Computed values

At the DFT (r2SCAN) level, Na<sub>2</sub>PdAs<sub>2</sub> [#63] shows an ε<sub>∞</sub> of 13.27.
According to DFT (r2SCAN), calcium thiocyanate [#113] has an ε<sub>∞</sub> of 3.38, a lowest optical phonon frequency at Γ of 45 cm-1 and a highest zone-centre vibrational frequency including the LO shift of 2115 cm-1.
At the DFT (r2SCAN) level, LiPH<sub>2</sub>S<sub>2</sub> [#12] shows an ε<sub>∞</sub> of 3.56.
According to DFT (r2SCAN), Rb<sub>2</sub>Sr<sub>2</sub>W<sub>3</sub>O<sub>12</sub> [#148] has an ε<sub>∞</sub> of 4.66, a lowest optical phonon frequency at Γ of 33 cm-1 and a highest zone-centre vibrational frequency including the LO shift of 915 cm-1.
According to DFT (r2SCAN), ordered K<sub>0.5</sub>Na<sub>0.5</sub>BeF<sub>3</sub> [#2] has an ε<sub>∞</sub> of 1.74.
At the DFT (PBEsol) level, Rb<sub>2</sub>Na<sub>3</sub>(CN<sub>2</sub>)<sub>2</sub>(N<sub>3</sub>) [#69] shows an ε<sub>∞</sub> of 2.89, a lowest optical phonon frequency at Γ of 61 cm-1, a highest zone-centre vibrational frequency including the LO shift of 2181 cm-1 and a vibrational frequency of sodium moving in phase with its own copies of 166 cm-1.
According to DFT (r2SCAN), strontium metagermanate [#194] has an ε<sub>∞</sub> of 3.74, a lowest optical phonon frequency at Γ of -52 cm-1 and a highest zone-centre vibrational frequency including the LO shift of 826 cm-1.
At the DFT (r2SCAN) level, Rb<sub>3</sub>LuF<sub>6</sub> [#15] shows an ε<sub>∞</sub> of 2.07, a lowest optical phonon frequency at Γ of -12 cm-1 and a highest zone-centre vibrational frequency including the LO shift of 484 cm-1.
According to DFT (r2SCAN), lithium scandium tetrafluoride [#88] has an ε<sub>∞</sub> of 2.44, a min. optical phonon freq. of 157 cm-1, a highest zone-centre vibrational frequency including the LO shift of 650 cm-1 and a vibrational frequency of lithium moving in phase with its own copies of 438 cm-1.
According to DFT (r2SCAN), K<sub>3</sub>Sc<sub>2</sub>V<sub>3</sub>O<sub>12</sub> [#15] has an ε<sub>∞</sub> of 3.56, a min. optical phonon freq. of 63 cm-1, a highest zone-centre vibrational frequency including the LO shift of 1000 cm-1 and a width of the negative-permittivity region between 770 and 1250 cm⁻¹ of 28 cm-1.
According to DFT (r2SCAN), TlCuZrSe3 [Cmcm] has an ε<sub>∞</sub> of 11.49, a min. optical phonon freq. of 28 cm-1, a highest zone-centre vibrational frequency including the LO shift of 245 cm-1, a maximum principal refractive index n<sub>max</sub> of 3.59 and an average Born effective charge of Tl of 2.40 e.
According to DFT (r2SCAN), KNaNb2O6 [R3] has an ε<sub>∞</sub> of 4.92. In the lab, KNaNb2O6 (alloy, Amm2) shows an electronic permittivity of 4.8 (99% dense, 295 K, oscillator fit to infrared reflectivity and THz spectra).
According to DFT (r2SCAN), Sr<sub>2</sub>AlHO<sub>3</sub> [#107] has an ε<sub>∞</sub> of 3.53, a lowest optical phonon frequency at Γ of 132 cm-1, a highest zone-centre vibrational frequency including the LO shift of 1011 cm-1 and an average frequency ω<sub>avg</sub> of the polar lattice vibrations of 289 cm-1.
At the DFT (r2SCAN) level, RbKWO<sub>4</sub> [#156] shows an ε<sub>∞</sub> of 2.52, a lowest optical phonon frequency at Γ of -82 cm-1 and a highest zone-centre vibrational frequency including the LO shift of 957 cm-1.
According to hybrid DFT (HSE06), delafossite copper(I) gallium oxide [#166] has an ε<sub>∞</sub> of 4.74, a lowest optical phonon frequency at Γ of 130 cm-1 and a highest zone-centre vibrational frequency including the LO shift of 764 cm-1.
At the DFT (r2SCAN) level, CaTaO2N [Pmc21] shows an ε<sub>∞</sub> of 6.11, a lowest optical phonon frequency at Γ of 81 cm-1, a highest zone-centre vibrational frequency including the LO shift of 1005 cm-1, a combined spectral width of the hyperbolic regions of 662 cm-1 and a frequency of the softest polar mode of 105 cm-1.
According to DFT (r2SCAN), Sr<sub>2</sub>OF<sub>2</sub> [#156] has an ε<sub>∞</sub> of 2.75, a lowest optical phonon frequency at Γ of 109 cm-1, a highest zone-centre vibrational frequency including the LO shift of 466 cm-1 and an average frequency ω<sub>avg</sub> of the polar lattice vibrations of 185 cm-1.
At the DFT (r2SCAN) level, RbTaMoO<sub>6</sub> [#9] shows an ε<sub>∞</sub> of 4.32, a min. optical phonon freq. of 44 cm-1, a highest zone-centre vibrational frequency including the LO shift of 961 cm-1, a maximum principal refractive index n<sub>max</sub> of 2.11 and a max. principal BEC of Mo of 9.51 e.
At the DFT (r2SCAN) level, BaZn<sub>2</sub>O<sub>3</sub> [#36] shows an ε<sub>∞</sub> of 3.99, a lowest optical phonon frequency at Γ of 63 cm-1, a highest zone-centre vibrational frequency including the LO shift of 584 cm-1 and an average frequency ω<sub>avg</sub> of the polar lattice vibrations of 170 cm-1.
According to DFT (r2SCAN), zinc tungsten oxide [#13] has an ε<sub>∞</sub> of 4.91, a lowest optical phonon frequency at Γ of 87 cm-1 and a highest zone-centre vibrational frequency including the LO shift of 901 cm-1.
At the DFT (r2SCAN) level, TaCO<sub>4</sub> [#65] shows an ε<sub>∞</sub> of 3.41.
According to DFT (r2SCAN), Cd(SeCN)2 [P21/c] has an ε<sub>∞</sub> of 3.76, a lowest optical phonon frequency at Γ of 37 cm-1 and a highest zone-centre vibrational frequency including the LO shift of 2206 cm-1.
At the DFT (r2SCAN) level, Zr<sub>3</sub>O<sub>4</sub>F<sub>4</sub> [#215] shows an ε<sub>∞</sub> of 3.89, a lowest optical phonon frequency at Γ of 131 cm-1, a highest zone-centre vibrational frequency including the LO shift of 722 cm-1 and an average frequency ω<sub>avg</sub> of the polar lattice vibrations of 202 cm-1.
According to DFT (r2SCAN), KBaScF<sub>6</sub> [#44] has an ε<sub>∞</sub> of 2.32, a min. optical phonon freq. of -156 cm-1 and a highest vibrational frequency of 524 cm-1.
According to DFT (r2SCAN), BiSbS<sub>2</sub>I<sub>2</sub> [#26] has an ε<sub>∞</sub> of 8.87.
According to DFT (r2SCAN), post-aragonite strontium carbonate has an ε<sub>∞</sub> of 2.94, a lowest optical phonon frequency at Γ of 19 cm-1, a highest zone-centre vibrational frequency including the LO shift of 1557 cm-1, a frequency of the softest polar mode of 63 cm-1 and a zero-frequency birefringence of 3.05.
At the DFT (r2SCAN) level, TlBC4N4 [I-4m2] shows an ε<sub>∞</sub> of 2.47, a lowest optical phonon frequency at Γ of -18 cm-1 and a highest zone-centre vibrational frequency including the LO shift of 2299 cm-1.
According to DFT (r2SCAN), Hf<sub>2</sub>Cl<sub>7</sub> [#5] has an ε<sub>∞</sub> of 3.76.
According to DFT (r2SCAN), CdReCO<sub>6</sub> [#2] has an ε<sub>∞</sub> of 2.75, a lowest optical phonon frequency at Γ of 31 cm-1 and a highest zone-centre vibrational frequency including the LO shift of 1677 cm-1.
At the DFT (r2SCAN) level, RbTe4 [P21/c] shows an ε<sub>∞</sub> of 13.56.
According to DFT (r2SCAN), PbBeGeO<sub>4</sub> [#8] has an ε<sub>∞</sub> of 3.75, a lowest optical phonon frequency at Γ of 60 cm-1, a highest zone-centre vibrational frequency including the LO shift of 902 cm-1 and an average frequency ω<sub>avg</sub> of the polar lattice vibrations of 78 cm-1.
According to DFT (r2SCAN), KAuTe [#51] has an ε<sub>∞</sub> of 5.17, a lowest optical phonon frequency at Γ of 23 cm-1 and a highest zone-centre vibrational frequency including the LO shift of 200 cm-1.